tetragonal SiS2 / DFT (PBEsol) / formation energy -0.67 eV/atom [experiment: SiS2 (Ibam): formation enthalpy = -250 kJ/mol (298 K, thermochemical tables)]
tetragonal ordered Na0.5Li0.5Cl0.75Br0.25 in P4/mmm / BEEF-vdW / electron effective mass 0.42 m_e
tetragonal Al2 Nb1 V1 in I4/mmm / OFR2 (remark: doubtful: it includes the strain energy of another functional's geometry) / formation energy -0.28 eV/atom
tetragonal Ag3 Sb1 Te4 in I-42m / optB88-vdW / volume 33.7 Å³/atom
tetragonal ordered Hf0.5Zr0.5O2 in I-4m2, at 7.5 GPa / r2SCAN meta-GGA (remark: without LO-TO splitting) / highest zone-center phonon 683 cm-1
L12 VRh3, +1.5% uniaxial strain along [111], other dimensions held / PBEsol+DMFT / theoretical band gap 0.00 eV
tetragonal ordered Hf0.5Ti0.5Au in P4mm, at 10 GPa / PET-OMat-S (machine-learned potential) / lowest optical phonon at the zone centre (negative if imaginary) 106.5 cm⁻¹
tetragonal N4 Ta1 Ti2 W1 in I4/mmm / HSE06 hybrid DFT / formation energy -1.09 eV/atom
CaGeO3 perovskite in Pnma, -2.25% biaxial strain in the (100) plane, other dimensions held / r2SCAN+D3(BJ) / lowest optical phonon at the zone centre (negative if imaginary) 160.6 cm⁻¹ / mean electronic relative permittivity 3.929 / long-wavelength refractive index (mean over directions) 1.982
tetragonal As1 Ba1 Cu2 P1 in I4mm / PET-OMAD-S (machine-learned potential) / lowest optical phonon at the zone centre (negative if imaginary) 23.79 cm⁻¹
monoclinic ordered Sc0.4In0.2Ga0.4N in C2/m / PET-MAD-S 1.6 (machine-learned potential) / formation energy -0.91 eV/atom
tetragonal Ba1 Cu2 O2 in I41/amd / HSE06 hybrid DFT / theoretical band gap 2.67 eV